Formula, Symmetry, Case, Functional, Remark, Result, measured
HfC, P63mc, -, DFT (PBEsol), -, calculated E_gap 0.00 eV, -
Mg2Ge2N3Cl3, R3, -, DFT (PBEsol), -, CBM effective mass 0.38 m_0, -
TiTaAl6, Cmmm, -, DFT (PBE), -, heat of formation -0.37 eV/atom, -
Ta3VO10, Pm, -, DFT-LDA, -, unit-cell edge length a 6.584 angstrom; unit-cell edge length c 7.561 angstrom; density 6.906 g/cc; β (conventional cell) 103.4 deg, -
Au, Im-3m, -, DFT (PBE), doubtful, density 17.88 g/cc; nearest-neighbor distance averaged over all atoms 2.875 angstrom, "Au (fc cubic, Fm-3m): density = 19.3 g/cm³ (293 K)"
B3 ZnO, -, -, PBE+D3(BJ), without LO-TO splitting, highest-frequency Γ mode without LO–TO splitting 377 cm⁻¹, "ZnO (P63mc): highest zone-centre phonon = 551.7 cm⁻¹ (single crystal, 10 K, inelastic neutron scattering)"
Pb2HfZrO6, P4/mmm, -, SevenNet-l3i5 (machine-learned potential), -, mean atomic volume 14.6 Å3/atom, -
In2GaAlO6, P-6m2, "ε_[0001] = +2%, uniaxial", DFT (PBE), -, calculated smallest valence-to-conduction band gap at the same k-point 1.906 eV, -